| Formula | Space group | Case | experimental value | Functional | Remark | Result |
|---|---|---|---|---|---|---|
| TiTa2O6 | C2/m | - | - | r²SCAN | the magnetic order is undecided | largest atomic magnetic moment 0.52 μB; magnetisation μ_0M 0.11 T; abs(P(E_F)) 78 %; FM stabilisation energy against the most favourable competing order 4 meV per magnetic atom |
| YCoC | P42/mmc | - | - | r²SCAN | not an altermagnet | spin polarisation of the current along its most favourable direction 0.00 %; max. AM spin splitting 0.00 eV; average altermagnetic (AM) splitting of opposite-spin bands 0.000 eV |
| TlBiTe2 | R-3m | - | - | HSE06, intrinsic part, bands filled at 300 K | - | spin Hall conductivity σ_SH from the HSE06 hybrid functional 58 ħ/e S/cm; collinear spin Hall conductivity from HSE06 with spins parallel to the spin current 21 ħ/e S/cm |
| CaAg2Ge2 | I4/mmm | - | - | derived from r2SCAN and from the RPA on formation and cohesion (on r2SCAN's orbitals) | - | random-phase approximation energy of formation relative to the DFT value 0.082 eV per atom |
| YZn10Al2 | Fmmm | - | - | r²SCAN | - | E_form -0.19 eV per atom |
| Fe3Pt2 | I4/mmm | (105) surface | - | r²SCAN | - | surface formation energy 1.85 J m⁻² |
| HfCo2B2 | I4/mmm | - | - | r²SCAN | - | volume per atom 10.0 A^3/atom |
| CoAlSi | P21/m | - | - | r²SCAN | - | volume per atom 13.4 A^3/atom |
| Sr3V2O8 | R-3m | (11-20) surface | - | r2SCAN+rVV10 | - | surface formation energy 0.95 J m⁻² |
| GeSiTe3 | P-31m | - | - | the RPA on formation and cohesion (on r2SCAN's orbitals) | - | cohesive energy in the random-phase approximation 3.03 eV per atom; ACFDT-RPA formation energy -0.037 eV per atom |
| Li4Fe7O12 | P21 | - | - | r2SCAN+U | - | net magnetisation per magnetic atom with non-collinear spins allowed 0.00 μB |
| orthorhombic LaTiO3 | Pnma | - | - | r²SCAN | - | bulk modulus B_0 170 GPa |
| BaHgS2 | Pmc21 | - | - | an optimally tuned hybrid (PBE-based) | - | SR exact-exchange weight from optimal tuning 29.8 %; spread of the WF selected for tuning 2.69 Å² |
| ZrMoO4 | I41/amd | - | - | r2SCAN+U | - | largest atomic magnetic moment 1.31 μB; magnetisation μ_0M 0.37 T; FM stabilisation energy against the most favourable competing order 1 meV per magnetic atom |
| Mn8Al | Fmmm | - | - | r²SCAN | - | largest atomic magnetic moment 3.73 μB; magnetisation μ_0M 0.00 T; abs(P(E_F)) 0.00 %; FM stabilisation energy against the most favourable competing order -183 meV per magnetic atom |
| CuAsTe | Pnma | - | - | r2SCAN+rVV10 | - | modulus of rigidity 23 GPa; Young's modulus E 61 GPa |
| KSbO2 | C2/c | - | - | HSE06 | - | calculated E_g^dir 2.93 eV |
| Pd(AsF6)2 | P-1 | - | - | r2SCAN+rVV10 | - | bulk modulus B_0 28 GPa |
| Sr3Ni2Cu4P6 | Immm | - | - | r²SCAN | - | modulus of rigidity 50 GPa; Young's modulus E 126 GPa |
| CaB2C2 | I4/mcm | - | - | diffusion Monte Carlo on cohesion (with LDA's fixed nodes) | - | cohesive energy E_coh from diffusion quantum Monte Carlo 6.231 eV per atom |
| La3RuIn | P63/mmc | - | - | r²SCAN | - | bulk modulus B_0 43 GPa |
| delafossite CuGaO2 | R-3m | - | bulk modulus = 202 GPa (delafossite, powder) | r²SCAN | - | bulk modulus B_0 175 GPa |
| LiFe6Ge6 | P6/mmm | - | - | r²SCAN | - | net spin moment 0.00 μB per atom |
| YHf2N3 | P-3m1 | (0001) surface | - | r²SCAN | - | surface formation energy 2.24 J m⁻² |
| Th3Mg2Zn9 | Immm | - | - | r²SCAN | - | net spin moment 0.00 μB per atom |
| zincite (ZnO) | - | - | band gap = 3.4 eV (0 K) | HSE06 | - | calculated band gap E_g 2.53 eV |
| Ba(BrO3)2 | C2/c | - | - | r2SCAN+rVV10 | - | net spin moment 0.00 μB per atom |
| ScIrO4 | P21/c | - | - | r²SCAN | - | modulus of rigidity 74 GPa; Young's modulus E 196 GPa |
| ZrAl4C4 | P-3m1 | - | - | r²SCAN | - | electronic DOS at the Fermi energy normalised by its fuller-side mean 0.38; fuller-side mean DOS ⟨N(E)⟩ 0.36 per eV per atom |
| Zr2IrAl3 | P63/mmc | - | - | r²SCAN | - | volume per atom 17.0 A^3/atom |
| CuNiGe2O6 | P-1 | - | - | r²SCAN | - | mass per unit volume 5.58 g/cm3; energy above the convex hull of competing phases 97 meV per atom; E_coh 4.74 eV per atom |
| SrBi2O6 | P-31m | - | - | an optimally tuned hybrid (PBE-based, with a spin-orbit correction) | - | calculated E_g,dir − E_g,fund (OT hybrid functional) 0.15 eV |